{"compound": "monoclinic HfSi4Ti2Zr", "space_group": "Pm, monoclinic", "system": "+2.25% biaxial strain in the (010) plane, other dimensions held", "method": "SevenNet-l3i5 (machine-learned potential)", "strain energy E_s [meV atom⁻¹]": 16.11, "average in-plane stress (tensile positive) [GPa]": 6.615}
{"compound": "cubic InO4V2", "space_group": "Fd-3m, cubic", "method": "LDA", "remark": "not the ground state", "magnetization M [μ_B/atom]": 0.60}
{"compound": "rhombohedral silver sulfide bromide", "space_group": "R32, rhombohedral", "method": "GGA-PBEsol", "remark": "doubtful", "mean high-frequency relative permittivity": 8.030, "static refractive index n(0) averaged over directions": 2.834}
{"compound": "zinc-blende InP", "space_group": "F-43m", "system": "+2.4% biaxial strain in the (001) plane", "method": "SevenNet-l3i5+D3(BJ) (machine-learned potential)", "softest optical mode frequency at q = 0 (negative if unstable) [cm-1]": 326.1}
{"compound": "In2SSe", "system": "2D sheet, +2.4% biaxial strain in its plane", "method": "HSE", "computed E_gap [eV]": 2.27}
{"compound": "orthorhombic Ge2HfTi", "space_group": "Pmma, orthorhombic", "system": "+1.2% biaxial strain in the (001) plane", "method": "GGA-PBEsol", "N(E) within ~0.2 eV of E_F [states/eV per atom]": 0.500, "strain energy E_s [meV atom⁻¹]": 3.622, "average in-plane stress (tensile positive) [GPa]": 2.689}
{"compound": "monoclinic Au7InO4", "space_group": "C2/m, monoclinic", "method": "GGA-PBEsol", "electron band mass [m0]": 0.38}
{"compound": "rutile germania", "method": "GGA-PBE", "formation energy from the elements [eV atom⁻¹]": -1.47, "lab value": "formation enthalpy = -580 kJ/mol (α, tetragonal)"}
{"compound": "hexagonal MoS4Sn", "space_group": "P-6m2, hexagonal", "system": "+2.4% biaxial strain in the (0001) plane, other dimensions held", "method": "rev-vdW-DF2", "average in-plane stress (tensile positive) [GPa]": 4.996}
{"compound": "fcc copper", "system": "+0.8% uniaxial strain along [110]", "method": "PET-OMat-S (machine-learned potential)", "strain energy E_s [meV atom⁻¹]": 0.311, "uniaxial normal stress (compression negative) [GPa]": 1.026}
{"compound": "orthorhombic B5P4Sb", "space_group": "Imm2, orthorhombic", "method": "PET-MAD-S 1.6 (machine-learned potential)", "shear modulus (VRH average) [GPa]": 139.0, "VRH-averaged elastic modulus E [GPa]": 322.9, "Poisson's ratio (Hill)": 0.162, "theoretical Vickers hardness (H_v, empirical model) [GPa]": 20.99, "polycrystalline longitudinal elastic wave velocity v_l [km/s]": 9.398, "shear sound speed (polycrystalline) [km/s]": 5.970}
{"compound": "molybdenum dioxide", "system": "2D sheet", "method": "GGA-PBE", "computed smallest valence-to-conduction band gap at the same k-point [eV]": 1.742}
{"compound": "MoTe4W", "system": "2D sheet", "method": "GGA-PBE", "E_vac − E_CBM [eV]": 3.72}
{"compound": "monoclinic Ge2SeTe", "space_group": "Cm, monoclinic", "system": "+0.75% uniaxial strain along [010]", "method": "r²SCAN", "computed smallest valence-to-conduction band gap at the same k-point [eV]": 0.737}
{"compound": "TiNbRu4IrAl3", "space_group": "Amm2", "method": "r²SCAN", "average volume per atom [Å^3/atom]": 14.2}
{"compound": "rhombohedral C7Si6Sn", "space_group": "R3m, rhombohedral", "system": "at 8 GPa", "method": "r²SCAN", "computed E_gap [eV]": 0.90}
{"compound": "monoclinic CdMnS2", "space_group": "Cm, monoclinic", "system": "+2.4% uniaxial strain along [100]", "method": "GGA-PBE", "maximum first-shell bond length around cadmium [Å]": 2.571, "average Poisson strain [%]": -0.803}
{"compound": "body-centered cubic cobalt", "method": "GGA-PBE", "average volume per atom [Å^3/atom]": 11.1, "lab value": "Co (Fm-3m): volume = 11.13 Å³/atom (291 K, diffraction)"}
{"compound": "SnSi2O6", "space_group": "C2", "system": "at 16 GPa", "method": "SevenNet-0 (machine-learned potential)", "average volume per atom [Å^3/atom]": 10.1}
{"compound": "tetragonal AsNaZn", "space_group": "P4/nmm, tetragonal", "system": "+0.75% biaxial strain in the (001) plane", "method": "LDA", "remark": "without LO-TO splitting", "top zone-centre optical mode [cm-1]": 245}
{"compound": "rock-salt ZrC", "space_group": "Fm-3m", "system": "+2.4% biaxial strain in the (110) plane, other dimensions held", "method": "PW91", "N(E) within ~0.2 eV of E_F [states/eV per atom]": 0.158, "average Fermi velocity [10⁵ m/s]": 5.445}
{"compound": "ZrSn3Te8", "space_group": "P-3m1", "method": "LDA", "computed E_gap [eV]": 0.00}
{"compound": "cubic Ca2HgSb", "space_group": "Fm-3m, cubic", "system": "+3% biaxial strain in the (111) plane", "method": "LDA", "computed E_gap [eV]": 0.00}
{"compound": "Al2PAs", "space_group": "P-4m2", "method": "PET-OMAD-S+D3(BJ) (machine-learned potential)", "shear modulus (VRH average) [GPa]": 38.17, "VRH-averaged elastic modulus E [GPa]": 98.73, "stiffness matrix element C11 [GPa]": 140.1, "stiffness matrix element C12 [GPa]": 36.69, "stiffness matrix element C13 [GPa]": 62.87, "stiffness matrix element C33 [GPa]": 111.5}
{"compound": "orthorhombic BaGa4Mg", "space_group": "Pmmm, orthorhombic", "method": "GGA-PBEsol", "remark": "doubtful: it includes the strain energy of another functional's geometry", "formation energy from the elements [eV atom⁻¹]": -0.23}
{"compound": "rhombohedral CaO2Zn", "space_group": "R-3m, rhombohedral", "method": "MACE-MPA-0 (machine-learned potential)", "formation energy from the elements [eV atom⁻¹]": -2.23}
{"compound": "In3AlGa2N6", "space_group": "P31m", "system": "-3% uniaxial strain along [0001]", "method": "GGA-PBEsol", "a [Å]": 5.831, "cell parameter along the c axis [Å]": 5.317, "calculated density [g/cc]": 6.310, "average nearest-neighbour interatomic distance [Å]": 1.957, "shortest bond length from Ga to its first coordination sphere [Å]": 1.907, "maximum first-shell bond length around gallium [Å]": 2.034}
{"compound": "hexagonal C2HfTa", "space_group": "P-6m2, hexagonal", "method": "GGA-PBEsol", "average volume per atom [Å^3/atom]": 12.2}
{"compound": "hexagonal BGaN2", "space_group": "P-62m, hexagonal", "system": "at 0.5 GPa", "method": "LDA", "harmonic average of the effective mass of holes over crystal directions [m0]": 1.094}
{"compound": "trigonal Al3BGa2N6", "space_group": "P31m, trigonal", "method": "GGA-PBEsol", "a [Å]": 5.277, "cell parameter along the c axis [Å]": 4.899, "calculated density [g/cc]": 4.430, "average nearest-neighbour interatomic distance [Å]": 1.771, "shortest bond length from Ga to its first coordination sphere [Å]": 1.945, "maximum first-shell bond length around gallium [Å]": 1.978}
{"compound": "tetragonal Ga2Zr3", "space_group": "P4/mbm, tetragonal", "method": "GGA-PBE", "calculated density [g/cc]": 6.841, "average nearest-neighbour interatomic distance [Å]": 2.729, "a [Å]": 7.364, "cell parameter along the c axis [Å]": 3.698, "mean first-shell distance at the Zr site [Å]": 2.879, "lab value": "a = 7.349, c = 3.692 Å (diffraction)"}
{"compound": "hexagonal AlC2CdZr4", "space_group": "P-6m2, hexagonal", "system": "+1.5% biaxial strain in the (0001) plane, other dimensions held", "method": "LDA", "computed E_gap [eV]": 0.00}